At the DFT (PBEsol) level, Cd3Pb5O8 (Imm2) shows an atomic volume of 19.3 A^3/atom.
According to DFT (PBEsol), HfNbSi2O8 (I-4) has an E_f of -2.93 eV per atom.
At the DFT (PBE) level, the potassium bismuth titanium oxide KBiTi₂O₆ (P4/mmm, No. 123) shows an atomic volume of 12.1 A^3/atom.
According to DFT (PBEsol), Ga₄AlP₂As₃ (R3m, No. 160) (-2.25% biaxial strain in the (0001) plane, other dimensions held) has an E(ε) − E(0) of 14.40 meV per atom and a direction-averaged in-plane stress σ_ip (positive for tension) of -4.700 GPa.
According to DFT-LDA, Ag₂Bi₂Se₃S (Imm2, No. 44) has a ρ of 8.247 g cm⁻³, a mean NN distance of 2.744 Å, an a-axis length of 5.631 Å, a unit-cell edge length b of 5.727 Å, a lattice parameter c of 11.27 Å and a mean bond length between the Ag site and its 6 nearest neighbours of 2.808 Å.
At the r2SCAN meta-GGA level, the potassium tantalum niobium oxide K₂TaNbO₆ (Pmm2, No. 25) (remark: doubtful: it includes the strain energy of another functional's geometry) shows an E_f of -2.86 eV per atom.
At the DFT (PBE) level, lead hafnate (PbHfO₃) (I4/m, No. 87) shows an atomic volume of 17.6 A^3/atom. As measured, PbHfO3 (Pbam) has a volume of 14.10 Å³/atom (100 K, diffraction).
According to DFT-LDA, Sn₄C₃Ge (P3m1, No. 156) has an atomic volume of 18.0 A^3/atom.
According to DFT-LDA, the palladium ruthenium silicide PdRu₂Si₃ (P4mm, No. 99) has a ρ of 8.272 g cm⁻³, a mean NN distance of 2.411 Å, an a-axis length of 3.145 Å, a lattice parameter c of 15.94 Å and a mean bond length between the Ru site and its 10 nearest neighbours of 2.678 Å.
According to r2SCAN meta-GGA, Ge3Si8C (Cm) has an atomic volume of 19.9 A^3/atom.
At the MACE-MPA-0 (machine-learned potential) level, ordered Si₂.₅Ge₀.₅C₂ (I4̄m2, No. 119) (+1.5% uniaxial strain along [001]) shows an atomic volume of 12.2 A^3/atom.
According to HSE06@PBE, SnPtS₃Se (P3m1, No. 156) has a computed energy gap of 1.20 eV.
At the DFT (PBEsol) level, Li4BiH4 (I4/m) (remark: doubtful) shows a mean NN distance of 1.971 Å and a lattice parameter c of 3.703 Å.
At the r2SCAN meta-GGA level, In₄PO₄I (C2/m, No. 12) (on the lattice of Bi4PO4I) shows a density of states N(E) averaged over approximately E_F ± 0.2 eV of 0.229 states/eV per atom.
According to rSCAN, the barium strontium zirconium oxide BaSrZr₂O₆ (Fm3̄m, No. 225) (remark: doubtful) has a hole effective mass (harmonic mean over directions) of 1.271 m_e.
At the revPBE level, intermetallic TiTa (R3̄m, No. 166) shows a computed energy gap of 0.00 eV.
At the DFT (PBE) level, cubic barium ruthenate (+0.75% shear strain between [110] and [001]) (remark: doubtful) shows an E(ε) − E(0) of 0.205 meV per atom and a shearing stress of 0.646 GPa.
At the DFT (PBE) level, the titanium tantalum silicide TiTaSi₂ (P6̄m2, No. 187) (-2.4% biaxial strain in the (010) plane) shows a density of states N(E) averaged over approximately E_F ± 0.2 eV of 0.519 states/eV per atom and a Fermi velocity averaged over the Fermi surface of 5.425 10⁵ m/s.
At the LAK level, bcc molybdenum shows a C44 of 93.38 GPa. Measurements on Mo (Im-3m) find a C44 of 109.2 GPa (bcc, 298 K).
At the GW (G₀W₀@PBE) level, ScBN₂ (P3m1, No. 156) shows a computed direct gap E_g,dir of 3.198 eV.
According to DFT (PBEsol), CuPt-ordered InAs₀.₅Sb₀.₅ has an atomic volume of 31.4 A^3/atom.
At the DFT (PBEsol) level, Si₂CSn (Pmm2, No. 25) shows an a-axis length of 3.217 Å, a unit-cell edge length b of 3.921 Å, a lattice parameter c of 5.463 Å, a ρ of 4.503 g cm⁻³, a mean NN distance of 2.098 Å and a shortest center-to-vertex distance in the Sn coordination polyhedron of 2.236 Å.
At the WC level, PbSbS₂Br (C2/m, No. 12) (+2% uniaxial strain along [100], other dimensions held) shows an electron effective mass m* of 0.30 m_e.
At the PET-OMat-S (machine-learned potential) level, the titanium tin oxide Ti₃SnO₈ (C2/m, No. 12) (+1.2% biaxial strain in the (001) plane) shows an atomic volume of 11.3 A^3/atom.